Simulation summary

Q: What does r2SCAN give for AlInCu₂Se₂S₂ (P1)?
A: The volume is 21.3 Å³ per atom.

Task: estimate the r2SCAN result for K₅C₃N₆ (Im3̄m).
Answer: volume 18.0 Å³ per atom

Task: estimate the r2SCANh result for In32O47Se (C2).
Answer: volume 12.8 Å³ per atom

Task: estimate the HSE06 result for Ga₂Sr₃O₆ (P2₁/c).
Answer: volume 17.2 Å³ per atom

Task: estimate the HSE06 result for Mo₃In₁₇BiO₃₆ (P1).
Answer: volume 12.5 Å³ per atom

Q: What does r2SCAN give for Y₂CTe (P6₃/mmc)?
A: The volume is 22.4 Å³ per atom.

Q: What does r2SCAN give for In₄GeSb₂Te (I4̄2m)?
A: The volume is 34.0 Å³ per atom.

Q: What does r2SCAN give for VNiO₄ (C2/m)?
A: The volume is 10.9 Å³ per atom.

Q: What does r2SCAN give for GaGd₃O₆ (Cmc2₁)?
A: The volume is 13.9 Å³ per atom.
When it is measured, the volume is 13.89 Å³/atom (diffraction).

Q: What does r2SCAN give for Sr₃B₂N₄ (Pm3̄m)?
A: The volume is 16.5 Å³ per atom.

Task: estimate the r2SCAN+rVV10 result for CuTaGe₂ (P4/nmm).
Answer: volume 14.9 Å³ per atom

Task: estimate the r2SCAN+rVV10 result for Sr₃GeS₄ (Pmn2₁).
Answer: volume 26.3 Å³ per atom

Task: estimate the r2SCAN result for Ru₂CaSrO₆ (Pmc2₁).
Answer: volume 11.8 Å³ per atom

Q: What does r2SCAN+rVV10 give for V₅Te₄ (C2/m)?
A: The volume is 21.9 Å³ per atom.

Q: What does r2SCAN give for Hf₃MgN₄ (R3̄m)?
A: The volume is 11.4 Å³ per atom.

Q: What does r2SCAN give for Ga₅Co₆Cr (Cmmm)?
A: The volume is 11.7 Å³ per atom.

Q: What does PBEsol give for Zr6ON (R32)?
A: The volume is 17.6 Å³ per atom.

Task: estimate the r2SCAN+rVV10 result for TiHg₁₂Mg₃S₁₆ (I4̄3m).
Answer: volume 24.8 Å³ per atom

Q: What does PBEsol give for rock salt titanium carbide (Fm3̄m)?
A: The volume is 9.9 Å³ per atom.
When it is measured, the volume is 10.13 Å³/atom (diffraction).

Task: estimate the PBEsol result for ZrCo2Si2 (I4/mmm).
Answer: volume 13.1 Å³ per atom

Task: estimate the r2SCAN+rVV10 result for Bi24ZrSb7S48 (P1).
Answer: volume 25.6 Å³ per atom

Task: estimate the r2SCANh result for ScSbTe₃ (R3m).
Answer: volume 32.0 Å³ per atom

Q: What does r2SCANh give for Ti₁₅PbSr₄Ba₁₂O₄₈ (R3m)?
A: The volume is 12.8 Å³ per atom.

Q: What does r2SCAN give for Y2FeCrO6 (P21/c)?
A: The volume is 11.1 Å³ per atom.

Task: estimate the r2SCAN result for AlTi₂HfN (Cmcm).
Answer: volume 14.8 Å³ per atom

Task: estimate the HSE06 result for Mn₂Te₃O₈ (C2/c).
Answer: volume 16.0 Å³ per atom
Experimentally, it has a volume of 15.67 Å³/atom (diffraction).

Task: estimate the r2SCAN+rVV10 result for BiSr₂H (P4/nmm).
Answer: volume 27.8 Å³ per atom

Q: What does r2SCAN give for Zr3Co2Ge3 (Cmcm)?
A: The volume is 16.4 Å³ per atom.

Task: estimate the rev-vdW-DF2 result for TbCl2F (C2/c).
Answer: volume 20.6 Å³ per atom

Q: What does r2SCAN give for Ga₃Ca₂Si (Pmm2)?
A: The volume is 22.2 Å³ per atom.

Task: estimate the r2SCAN+rVV10 result for CuYTe₂ (P3m1).
Answer: volume 27.8 Å³ per atom

Q: What does r2SCAN give for GaV₂N (P6₃/mmc)?
A: The volume is 11.7 Å³ per atom.